DFT results

manganese aluminum boride MAB phase (-1.2% (001) biaxial strain) was studied in r2SCAN, where its a equals 2.834 Å, its b-axis length equals 10.91 Å, its cell length c equals 2.829 Å, its calculated density equals 6.019 g/cc, its mean distance to the closest neighbouring atom equals 1.979 Å and its shortest B–neighbor distance in the first coordination shell equals 1.725 Å. In experiments on Mn2AlB2 (Cmmm), a = 2.923, b = 11.07, c = 2.899 Å (powder X-ray diffraction, on the paper's own axes).
Within r2SCAN, SnGeSe2 (C2/m) is found to have an a of 7.112 Å, a b-axis length of 4.108 Å, a cell length c of 7.148 Å, a calculated density of 5.886 g/cc, a mean distance to the closest neighbouring atom of 2.876 Å and an interaxial angle β in the conventional cell of 109.3 degrees.
Within r2SCAN, La8Au2Ag (C2/m) is found to have an a of 19.32 Å, a b-axis length of 5.296 Å, a cell length c of 7.192 Å, a calculated density of 7.685 g/cc, a mean distance to the closest neighbouring atom of 3.067 Å and an interaxial angle β in the conventional cell of 108.7 degrees.
Within r2SCAN, orthorhombic CoPd5 (Cmmm, no. 65) (at a pressure of 7.5 GPa) is found to have an a of 3.804 Å, a b-axis length of 11.49 Å, a cell length c of 3.831 Å, a calculated density of 11.72 g/cc, a mean distance to the closest neighbouring atom of 2.668 Å and a shortest Co–neighbor distance in the first coordination shell of 2.661 Å.
Al2TeS4 (C2/m) was studied in HSE06+D3, where its a equals 12.53 Å, its b-axis length equals 3.708 Å, its cell length c equals 9.141 Å, its calculated density equals 3.029 g/cc, its mean distance to the closest neighbouring atom equals 2.294 Å and its interaxial angle β in the conventional cell equals 126.9 degrees.
Within r2SCAN, orthorhombic Fe3PtPdNi7 (Pmm2, no. 25) is found to have an a of 3.604 Å, a b-axis length of 3.615 Å, a cell length c of 10.81 Å, a calculated density of 10.37 g/cc and a mean distance to the closest neighbouring atom of 2.516 Å.
hexagonal Mo2Ga2C (P63/mmc, no. 194) (under uniaxial strain of +0.8% in the [0001] direction) was studied in r2SCAN, where its a equals 3.043 Å, its cell length c equals 18.12 Å, its calculated density equals 7.848 g/cc, its mean distance to the closest neighbouring atom equals 2.260 Å, its shortest C–neighbor distance in the first coordination shell equals 2.117 Å and its maximum distance from C to its first-shell neighbors equals 2.117 Å. In experiments on unstrained Mo2Ga2C (P63/mmc), a = 3.031, c = 18.11 Å.
Ca2HfTiO6 (I4/m) was studied in HSE06, where its a equals 5.488 Å, its cell length c equals 7.953 Å, its calculated density equals 5.581 g/cc and its mean distance to the closest neighbouring atom equals 2.058 Å.
Within HSE06, rhombohedral CuInSi2O6 (R3, no. 146) (+1% (0001) biaxial strain) is found to have an a of 4.844 Å, a cell length c of 14.54 Å, a calculated density of 5.572 g/cc, a mean distance to the closest neighbouring atom of 1.837 Å, a shortest Si–neighbor distance in the first coordination shell of 1.777 Å and a maximum distance from Si to its first-shell neighbors of 1.829 Å.
TaNb2Co2Al7 (Cm) (-0.75% uniaxial strain along [010]) was studied in r2SCAN, where its a equals 13.49 Å, its b-axis length equals 5.365 Å, its cell length c equals 4.906 Å, its calculated density equals 6.311 g/cc, its mean distance to the closest neighbouring atom equals 2.633 Å and its shortest Ta–neighbor distance in the first coordination shell equals 2.659 Å.
hexagonal Mn3Sn (P63/mmc, no. 194) (at a pressure of 4 GPa) was studied in PBEsol, where its a equals 5.326 Å, its cell length c equals 4.220 Å, its calculated density equals 9.083 g/cc, its mean distance to the closest neighbouring atom equals 2.483 Å, its shortest Sn–neighbor distance in the first coordination shell equals 2.667 Å and its maximum distance from Sn to its first-shell neighbors equals 2.695 Å.
trigonal Na2SrSe2 (P-3m1, no. 164) was studied in HSE06, where its a equals 4.616 Å, its cell length c equals 7.528 Å, its calculated density equals 3.485 g/cc, its mean distance to the closest neighbouring atom equals 2.929 Å, its shortest Se–neighbor distance in the first coordination shell equals 2.866 Å and its maximum distance from Se to its first-shell neighbors equals 3.184 Å.